DFT results

With DFT (LDA), we obtain for NaH2OCl (Cmcm, No. 63) (at p = 1.5 GPa) a computed minimum vertical band gap of 5.072 eV.
Calculations on GaAsP2Se6 (P21) (+1% biaxial strain in the (100) plane) with DFT-PBEsol yield a computed minimum vertical band gap of 0.487 eV.
With DFT-PBEsol, we obtain for ordered Ge0.5Si0.5O2 (I41md, No. 109) (+1% uniaxial deformation along [110], cell otherwise fixed) a computed minimum vertical band gap of 2.901 eV.
Calculations on bulk Janus 3R-MoSSe (-2% (0001) biaxial strain) with HSE06@PBE yield a computed minimum vertical band gap of 2.449 eV.
Calculations on Na3Cl2Br (I4/mmm) (+3% biaxial strain in the (110) plane, other dimensions held) with HSE06@PBE yield a computed minimum vertical band gap of 5.660 eV.
With DFT (LDA), we obtain for a nanosheet of HfS2 (hafnium sulfide) (+3% in-plane uniaxial strain perpendicular to the shortest lattice vector, other dimensions fixed) a computed minimum vertical band gap of 1.689 eV.
Calculations on LaAgTa2O7 (lanthanum silver tantalum oxide) (I-4m2, No. 119) (ε_[110] = -1%, uniaxial) with DFT-PBEsol yield a computed minimum vertical band gap of 1.385 eV.
With PBE0@PBE, we obtain for Cs2SiF6 (Fm-3m, No. 225) a computed minimum vertical band gap of 10.16 eV.
Calculations on GaP (gallium phosphide) with PBEsol+D3(BJ) yield a computed minimum vertical band gap of 2.036 eV. Experiment gives it a smallest direct gap of 2.9 eV (0 K).
With PBE0@PBE, we obtain for hexagonal CdS a computed minimum vertical band gap of 2.848 eV. In experiments on it, the band gap is 2.4 eV (bulk).
With DFT-PBEsol, we obtain for ordered Ge1.5Si1.5N4 (P-6, No. 174) (+1.5% (0001) biaxial strain) a computed minimum vertical band gap of 2.850 eV.
Calculations on cubic perovskite AlBiO3 (Pm-3m, No. 221) (at p = 5 GPa) with HSE06+D3(BJ) yield a computed minimum vertical band gap of 2.963 eV.
With HSE06@PBE, we obtain for beta-Ge3N4 (P63/m) (+1.6% uniaxial strain along [0001]) a computed minimum vertical band gap of 3.236 eV.
Calculations on ZnSn3O4 (Pmm2) (at 4.5 GPa) with HSEsol (remark: doubtful: the step to a band edge, which was taken from another method's bands, may not hold here) yield a computed minimum vertical band gap of 1.993 eV.
Calculations on K2CaC2O6 (R-3m, No. 166) (ε_[1-100] = +1.5%, uniaxial) with GLLB-SC yield a computed minimum vertical band gap of 8.003 eV.
Calculations on K2PbCdCl6 (P4/mmm) with HSE06@PBE yield a computed minimum vertical band gap of 3.032 eV.
With rev-vdW-DF2, we obtain for PbZnO2 (lead zinc oxide) (P4mm, No. 99) (ε_[110] = -1.2%, uniaxial) a computed minimum vertical band gap of 1.790 eV.
Calculations on PbZrO2Se (P4/mmm, No. 123) (at p = 2.5 GPa) with HSE06@PBE yield a computed minimum vertical band gap of 1.410 eV.
With PBEsol+D3(BJ)+U, we obtain for ZnCdTe2 (P-4m2) (+3.6% biaxial strain in the (001) plane) a computed minimum vertical band gap of 1.016 eV.
Calculations on ordered Hf0.25Zr0.75O2 (Pm-3m, No. 221) with r2SCAN+D3(BJ) yield a computed minimum vertical band gap of 3.893 eV.
With HSE06@PBE, we obtain for ordered Mg0.5Zn0.5O (P-4m2, No. 115) (-1% (001) biaxial strain) a computed minimum vertical band gap of 3.604 eV. Experiment gives Mg0.5Zn0.5O (alloy, P63mc) a band gap of 4.5 eV (film).
With DFT-PBE, we obtain for cadmoselite (CdSe) (ε_[0001] = +2%, uniaxial) a computed minimum vertical band gap of 0.466 eV. Experimentally, unstrained CdSe (hexagonal, P63mc) has a band gap of 1.7 eV.
Calculations on TaVNb2O10 (tantalum vanadium niobium oxide) (Cm, No. 8) with DFT-HSE06 (remark: doubtful: the cells may differ in a second way, such as a distortion that only some of them made, so their differences needn't come from the stated change) yield a computed minimum vertical band gap of 2.493 eV.
Calculations on Ga4P2AsSb (Amm2) (+1.5% uniaxial strain along [100]) with optB88-vdW (remark: doubtful: the gap is so narrow that the bands may be crossed or inverted) yield a computed minimum vertical band gap of 0.029 eV.
Calculations on rock-salt CaSe (Fm-3m) (+1.5% uniaxial strain along [110], other dimensions held) with DFT-PBE yield a computed minimum vertical band gap of 2.988 eV. Measurements on unstrained CaSe (Fm-3m) find a smallest direct gap of 4.9 eV.
Calculations on ordered GeSe0.25S0.75 (Pm, No. 6) with HSE06@PBE yield a computed minimum vertical band gap of 1.689 eV.
Calculations on ordered Ge0.25Si0.75O2 (Cmmm, No. 65) (+3.38% shear deformation between [010] and [001]) with HSE06@PBE yield a computed minimum vertical band gap of 5.904 eV.
With DFT-HSE06, we obtain for ordered In0.5Ga0.5N (P-4m2, No. 115) a computed minimum vertical band gap of 1.441 eV. Experiment gives In0.5Ga0.5N (alloy, wurtzite, P63mc) a band gap of 1.75 eV (film, 295 K, optical absorption).
With HSE03, we obtain for InGaAlAs3 (indium gallium aluminum arsenide) (P3m1, No. 156) (keeping the InGaAlP3 lattice) a computed minimum vertical band gap of 1.385 eV.
Calculations on GeTiO4 (Cmmm, No. 65) (keeping the GeSiO4 lattice) with DFT-HSE06 yield a computed minimum vertical band gap of 3.220 eV.
Calculations on HfZrTi2O8 (C222) (+1.5% biaxial strain in the (001) plane) with DFT-PBE yield a computed minimum vertical band gap of 2.272 eV.
Calculations on BaHgO2 (barium mercury oxide) (P3121, No. 152) with DFT-PBE yield a computed minimum vertical band gap of 2.543 eV.